First-principles data

* RbK5P2 in P3m1, +1.5% biaxial strain in the (0001) plane, other dimensions held: HSE (remark: without LO-TO splitting) maximum zone-center phonon frequency (no LO-TO splitting) 173 cm⁻¹
* La₂InGa₃Al₄ in Amm2, no. 38, [001] axis strained uniaxially by +1.6%: SevenNet-l3i5 (machine-learned potential) (remark: without LO-TO splitting) maximum zone-center phonon frequency (no LO-TO splitting) 267 cm⁻¹
* Pd₃Si₂ in R3̄m, no. 166: SevenNet-l3i5 (machine-learned potential) (remark: without LO-TO splitting) maximum zone-center phonon frequency (no LO-TO splitting) 379 cm⁻¹
* Ta₂W₂Nb in I4mm, no. 107: r²SCAN (remark: without LO-TO splitting) maximum zone-center phonon frequency (no LO-TO splitting) 225 cm⁻¹
* In₂Ga₂As₃Sb in P3m1, no. 156, [11̄00] axis strained uniaxially by +0.8%: GFN1-xTB (tight binding) (remark: without LO-TO splitting) maximum zone-center phonon frequency (no LO-TO splitting) 247 cm⁻¹
* FePtNi in I4mm, no. 107, +2.4% biaxial strain parallel to (110): HSE (remark: doubtful: it relaxed to a cell whose proportions differ from the given one's by over 8%; without LO-TO splitting) maximum zone-center phonon frequency (no LO-TO splitting) 254 cm⁻¹
* ZnPbSn2Te4 in P2/m: PET-OMAD-S (machine-learned potential) (remark: without LO-TO splitting) maximum zone-center phonon frequency (no LO-TO splitting) 125 cm⁻¹
* Ga₂SnPbSe₂ in R3m, no. 160: DFT-LDA (remark: doubtful: the cells may differ in a second way, such as a distortion that only some of them made, so their differences needn't come from the stated change; without LO-TO splitting) maximum zone-center phonon frequency (no LO-TO splitting) 270 cm⁻¹
* Ag2GaAlO4 in P-3m1: GGA-PBEsol (remark: without LO-TO splitting) maximum zone-center phonon frequency (no LO-TO splitting) 722 cm⁻¹
* Au₂GeS₃ in Cmc2₁, no. 36: r²SCAN (remark: without LO-TO splitting) maximum zone-center phonon frequency (no LO-TO splitting) 412 cm⁻¹
* BaVNiP₂ in I4̄m2, no. 119: SevenNet-0 (machine-learned potential) (remark: without LO-TO splitting) maximum zone-center phonon frequency (no LO-TO splitting) 322 cm⁻¹
* BaPt₂Zn₂ in I4/mmm, no. 139, at 1 GPa: GGA-PBEsol (remark: without LO-TO splitting) maximum zone-center phonon frequency (no LO-TO splitting) 177 cm⁻¹
* Ca₂ThS₄ in Cmmm, no. 65, [001] axis strained uniaxially by -1.5%: GGA-PBEsol (remark: without LO-TO splitting) maximum zone-center phonon frequency (no LO-TO splitting) 282 cm⁻¹
* Ga₂Ge₂O₇ in C2/m, no. 12: SevenNet-l3i5 (machine-learned potential) (remark: without LO-TO splitting) maximum zone-center phonon frequency (no LO-TO splitting) 994 cm⁻¹
* Sr2Cu2CdO2Se2 in I4/mmm: HSE (remark: without LO-TO splitting) maximum zone-center phonon frequency (no LO-TO splitting) 603 cm⁻¹
* B₂NP in P4̄m2, no. 115, -1.2% biaxial strain parallel to (110): r²SCAN (remark: without LO-TO splitting) maximum zone-center phonon frequency (no LO-TO splitting) 1005 cm⁻¹
* ZrTeS₄ in P2/m, no. 10, shear strain of +3.6% between the [100] and [010] directions: PET-OMat-S+D3(BJ) (machine-learned potential) (remark: without LO-TO splitting) maximum zone-center phonon frequency (no LO-TO splitting) 312 cm⁻¹
* HgSnF₆ in R3̄, no. 148, at the lattice parameters of HgPbF₆: GGA-PBEsol (remark: without LO-TO splitting) maximum zone-center phonon frequency (no LO-TO splitting) 565 cm⁻¹
* Pb₃HgTe₄ in Cmmm, no. 65: GGA-PBEsol (remark: without LO-TO splitting) maximum zone-center phonon frequency (no LO-TO splitting) 116 cm⁻¹
* Sn₂Si₅C in Cmm2, no. 35: PET-OMat-S (machine-learned potential) (remark: without LO-TO splitting) maximum zone-center phonon frequency (no LO-TO splitting) 570 cm⁻¹
* BaAuAgGe₂ in I4̄m2, no. 119: GGA-PBEsol (remark: without LO-TO splitting) maximum zone-center phonon frequency (no LO-TO splitting) 187 cm⁻¹
* h-BN in P63/mmc, +1.5% shear strain between [1-100] and [0001]: r2SCAN+rVV10 (remark: doubtful: the differences between the cells may be largely numerical noise or rounding; without LO-TO splitting) maximum zone-center phonon frequency (no LO-TO splitting) 1371 cm⁻¹; vs experiment: unstrained BN (hexagonal, AA' stacking, P63/mmc): highest zone-centre phonon 1367 cm⁻¹ (infrared spectroscopy)
* LiAg₂Al₃O₆ in C2/m, no. 12: GGA-PBEsol (remark: without LO-TO splitting) maximum zone-center phonon frequency (no LO-TO splitting) 715 cm⁻¹
* ScAlPAs in R3m, +0.5% biaxial strain in the (11-20) plane: GGA-PBEsol (remark: without LO-TO splitting) maximum zone-center phonon frequency (no LO-TO splitting) 412 cm⁻¹